{"formula": "Na2P2Th", "sg": "P-3m1", "xc": "HSE06", "calculated E_gap [eV]": 2.0}
{"formula": "GaInMg2", "sg": "P4/mmm", "xc": "r2SCAN", "formation energy per atom [eV per atom]": -0.1}
{"formula": "CaCu2Si2", "sg": "I4/mmm", "xc": "r2SCAN", "bulk resistivity at room temperature [micro-ohm cm]": 9}
{"formula": "Na2O5PbSr2", "sg": "C2", "xc": "r2SCAN", "r2SCAN full-QHA average linear CTE at 300 K [ppm/K]": 10.8, "proportion of the expansion from positive-γ modes canceled by negative-γ modes at 300 K in r²SCAN [%]": 5, "r²SCAN thermal expansion mismatch with 17 × 10⁻⁶/K (average linear coefficient at 300 K) [ppm/K]": 6.0}
{"formula": "B8LuNi2Sc", "sg": "Amm2", "xc": "PBEsol", "cell volume per atom [Å3/atom]": 9}
{"formula": "double perovskite O6Sr2TeZn", "sg": "I4/m", "xc": "r²SCAN+rVV10", "electron density-of-states effective mass [m0]": 0.35, "electron effective mass in the lightest direction [m0]": 0.33, "maximum directional electron effective mass [m0]": 0.37, "CB to CB+1 separation ΔE at the CBM k-point [eV]": 3.68, "hole density-of-states effective mass [m0]": 3.20, "minimum eigenvalue of the hole effective-mass tensor [m0]": 1.72}
{"formula": "Sc2Te3Y", "sg": "P6_3/mmc", "xc": "r2SCAN", "formation energy per atom [eV per atom]": -1.3}
{"formula": "skippenite (Bi2Se2Te)", "sg": "R-3m", "xc": "rev-vdW-DF2", "calculated Eg^dir [eV]": 0.53, "experimental value": "Bi2Se2Te (alloy, R-3m): band gap 0.25 eV (ARPES at 10-80 K)"}
{"formula": "Se4Y3", "sg": "Pm-3m", "xc": "r2SCAN", "bulk resistivity at room temperature [micro-ohm cm]": 32}
{"formula": "AsCuZn", "sg": "F-43m", "xc": "r²SCAN+rVV10", "crystal density [g/cm3]": 6.89, "formation energy with respect to competing phases [meV/atom]": 117, "E_coh [eV per atom]": 2.99}
{"formula": "LaThP2", "sg": "R-3m", "xc": "phonons alone in r²SCAN, at 300 K", "electronic mean free path ℓ at T = 300 K calculated with r²SCAN [nm]": 11.1}
{"formula": "CdGeY", "sg": "I4/mmm", "xc": "r2SCAN", "r2SCAN square-wire resistivity ρ (w = 8 nm, T = 300 K) [micro-ohm cm]": 34.3}
{"formula": "HoAl3", "sg": "Pm-3m", "xc": "r2SCAN", "bulk resistivity at room temperature [micro-ohm cm]": 8}
{"formula": "BrH4Li3N2", "sg": "C2", "xc": "HSE06+D3", "calculated E_gap [eV]": 5.4}
{"formula": "Cu2S2Tl", "sg": "I4/mmm", "xc": "r2SCAN", "cell volume per atom [Å3/atom]": 19, "experimental value": "volume 19.09 Å³/atom (diffraction)"}
{"formula": "Cl2H4IN", "sg": "P-42_1m", "xc": "HSE06", "calculated E_gap [eV]": 3.2}
{"formula": "AlKO6Si2", "sg": "P2_1", "xc": "r2SCAN", "net magnetization [μB per atom]": 0.0}
{"formula": "In4S4Si", "sg": "Cc", "xc": "r²SCAN+rVV10", "net magnetization [μB per atom]": 0.0}
{"formula": "Ruddlesden-Popper Ba2O4Pb", "sg": "I4/mmm", "xc": "an independent-particle absorption spectrum (r²SCAN, shifted to r²SCAN+rVV10's gap)", "calculated optical absorption edge minus bandgap [eV]": 0.54}
{"formula": "Ge3HoPd6", "sg": "P-6m2", "xc": "a learned potential, quasi-harmonic to first order, on a structure that the potential relaxed and DFT didn't", "orientationally averaged coefficient of linear thermal expansion α at 300 K from a machine-learned interatomic potential [ppm/K]": 11.3, "average linear CTE (300–1000 K, MLIP) [ppm/K]": 11.7, "thermodynamic Grüneisen parameter at 300 K computed with a machine-learned interatomic potential": 2.02, "thermal pressure coefficient at 300 K from a machine-learning potential [MPa/K]": 4.87, "lattice thermal expansion coefficient (1/a)(da/dT) at 300 K with an ML potential [ppm/K]": 10.5, "coefficient of thermal expansion in the b direction at 300 K calculated with a machine learning interatomic potential [ppm/K]": 10.5}
{"formula": "H2Na2SSe", "sg": "Pmc2_1", "xc": "r2SCAN", "formation energy per atom [eV per atom]": -0.8}
{"formula": "KNbO5Si", "sg": "Cm", "xc": "HSE06", "calculated E_gap [eV]": 4.1}
{"formula": "UTc3C", "sg": "Pm-3m", "case": "wavelength: 633, thickness: 10", "xc": "PBEsol", "minimum plasma frequency over polarization directions [eV]": 4.20, "intermediate-to-maximum principal plasma frequency ratio": 1, "reflectance R at λ = 633 nm [%]": 67, "Q_LSP (−ε′/ε″) at 633 nm": 0.09, "L*": 83, "CIELAB a*": 2}
{"formula": "NaSbSe2", "sg": "Cc", "xc": "r²SCAN+rVV10", "cell volume per atom [Å3/atom]": 27}
{"formula": "ScTcZr", "sg": "P4/mmm", "xc": "r²SCAN+rVV10", "cell volume per atom [Å3/atom]": 20}
{"formula": "BeSe2Zn", "sg": "Cm", "xc": "HSE06", "calculated E_gap [eV]": 3.4}
{"formula": "Hf2GeWN6", "sg": "R3", "xc": "r2SCAN", "crystal density [g/cm3]": 9.40, "E_coh [eV per atom]": 6.25}
{"formula": "orthorhombic AgCl2Cs", "xc": "r2SCAN", "optical permittivity ε_opt": 3.10, "frequency of the lowest-lying optical mode [cm⁻¹]": 32, "maximum phonon frequency ω_max at Γ (with NAC) [cm⁻¹]": 214, "vibrational frequency of Ag with all other atoms fixed [cm⁻¹]": 77}
{"formula": "matlockite-type ClLaO", "xc": "at 0 K, the Pockels tensor", "maximum clamped Pockels coefficient r^S [pm/V]": 0.00, "maximum clamped EO figure of merit n³r/εr (εr in the field direction) [pm/V]": 0.00, "n³r^S in the optimum orientation [pm/V]": 0.0}
{"formula": "BeC2N2", "sg": "P-43m", "xc": "r2SCAN", "static relative permittivity": 3}
{"formula": "B4ScY", "sg": "P6/mmm", "xc": "r2SCAN", "crystal density [g/cm3]": 4.43, "formation energy with respect to competing phases [meV/atom]": 14, "E_coh [eV per atom]": 6.24, "N(EF) [per eV per atom]": 0.29}
{"formula": "L10 GaTi", "xc": "r²SCAN+rVV10", "calculated E_gap [eV]": 0.0}